First-principles data

compound  symmetry  case  functional  volume [Å³/atom]  measured
NaInCl4 (sodium tetrachloroindate)  R-3m, #166  -  PET-MAD-S 1.6 (machine-learned potential)  24  -
B2SiV5  I4/mcm, #140  (001) biaxial strain, ε = +2%  AM05  11  unstrained B2SiV5 (I4/mcm): volume 11.38 Å³/atom (diffraction)
TiVW2N2  C2221  -3% biaxial strain in the (001) plane  r2SCAN meta-GGA  11  -
LaMgBiSb  P4/nmm  -  PET-OMat-S (machine-learned potential)  29  -